Calculated properties

| Crystal | Case | Theory | Computed smallest direct gap [eV] | observed |
|---|---|---|---|---|
| MgZnSe2 | (11-20) film, about 8 Å thick ({110} on the underlying cubic axes) | GLLB-SC | 4.122 | - |
| chalcopyrite silver selenogallate(110) | film thickness 4.2 Å | DFT (LDA) | 2.280 | bulk AgGaSe2 (I-42d): band gap = 1.77 eV (optical transmission edge) |